Simulation summary

When full-Heusler Ni2NbGa is calculated with vdW-DF-cx, the formation enthalpy is -0.37 eV/atom.
When bütschliite K2Ca(CO3)2 is calculated with DFT-LDA, the B0 is 63 GPa. In the lab, it shows a bulk modulus of 48.8 GPa (single crystal, 298 K, single-crystal synchrotron XRD in helium to 6 GPa).
We ran DFT (PBE) on Cu3CdTi4O12 (space group Im-3, No. 204) (remark: of the electrons alone, at long wavelengths) and found that its index of refraction (n) is 3.28 and its birefringence is 0.000.
We ran PBE0 on Bi2Ge3O9 (space group P63/m) and found that its formation enthalpy is -1.55 eV/atom.
When Ni3S2 (space group R32) is calculated with revPBE+D3 (remark: D3 may have made this false), the length of lattice vector a is 5.637 Å and the unit-cell edge length c is 6.996 Å. When it is measured, a = 5.74, c = 7.14 Å (heazlewoodite).
When Cs (space group Fm-3m) is calculated with PBE+D3, the V/N is 110.6 Å³ per atom. As measured, Cs (Im-3m) has a volume of 110.45 Å³/atom (5 K, diffraction).
We ran vdW-DF-cx on cubic CoO (space group Fm-3m, No. 225) and found that its formation enthalpy is -0.71 eV/atom. Experimentally, it has a formation enthalpy of -239.3 kJ/mol (cubic, 298 K).
We ran r2SCANh on CaFeSi2O6 (space group C2/c) and found that its V/N is 11.2 Å³ per atom. When it is measured, the volume is 11.23 Å³/atom (100 K, diffraction).